With r2SCAN, we obtain for TiNb3N4 (space group No. 221) an atomic volume of 10 Å3/atom.

Calculations on Tb3ONSe2 (space group No. 12) with r2SCAN yield an atomic volume of 21 Å3/atom.

Calculations on Bi-2234 (Sr2Ca3Bi2Cu4O12) with r²SCAN+rVV10 yield an atomic volume of 13 Å3/atom.

With r2SCAN, we obtain for half-Heusler lithium zinc arsenide (space group No. 216) an atomic volume of 17 Å3/atom.

With r²SCAN+rVV10, we obtain for Ba2SnTe2S2 (space group No. 11) an atomic volume of 33 Å3/atom.

With r2SCAN, we obtain for RuOF3 (space group No. 19) an atomic volume of 12 Å3/atom.

Calculations on gamma-yttrium trihydride (space group No. 165) with r2SCAN yield an atomic volume of 10 Å3/atom. When it is measured, the volume is 9.57 Å³/atom (diffraction).

Calculations on SrMg2FeH8 (space group No. 164) with r2SCAN yield an atomic volume of 9 Å3/atom.

With r2SCAN, we obtain for Ag2P3O9 (space group No. 193) an atomic volume of 13 Å3/atom.

With r2SCAN, we obtain for UAsSe (space group No. 129) an atomic volume of 23 Å3/atom. As measured, UAsSe (P4/nmm) has a volume of 22.11 Å³/atom (diffraction).

Calculations on thallous cobaltinitrite (space group No. 202) with r²SCAN+U yield an atomic volume of 14 Å3/atom.

With r2SCAN, we obtain for yttrium dodecaboride (space group No. 225) an atomic volume of 8 Å3/atom. Experimentally, it has a volume of 8.11 Å³/atom (diffraction).

With r2SCAN, we obtain for Sc2GeS4 (space group Pnma) an atomic volume of 21 Å3/atom.

Calculations on BiSbTe (space group No. 62) with r²SCAN+rVV10 yield an atomic volume of 33 Å3/atom.

With r2SCAN, we obtain for La3AgSiS7 (space group P63) an atomic volume of 23 Å3/atom. When it is measured, the volume is 22.67 Å³/atom (293 K, diffraction).

Calculations on Ruddlesden-Popper Rb3Cd2Cl7 with r²SCAN+rVV10 yield an atomic volume of 29 Å3/atom.

Calculations on Pd3Se4 (space group No. 227) with r2SCAN yield an atomic volume of 21 Å3/atom.

Calculations on beta-lead monoxide with r²SCAN+rVV10 yield an atomic volume of 19 Å3/atom. As measured, PbO (Pbcm) has a volume of 19.08 Å³/atom (diffraction).

Calculations on Zn2TeS (space group No. 115) with r2SCAN yield an atomic volume of 24 Å3/atom.

Calculations on K2Ni2Se5 (space group No. 15) with r²SCAN+rVV10 yield an atomic volume of 24 Å3/atom.

Calculations on andalusite-type Al2GeO5 with r2SCAN yield an atomic volume of 11 Å3/atom.

Calculations on Sr2P7Br (space group No. 198) with r2SCAN yield an atomic volume of 24 Å3/atom.

With r²SCAN+rVV10, we obtain for Ba3YMnS6 (space group No. 167) an atomic volume of 25 Å3/atom.

With r²SCAN+rVV10, we obtain for SnGeTe2 (space group No. 166) an atomic volume of 29 Å3/atom.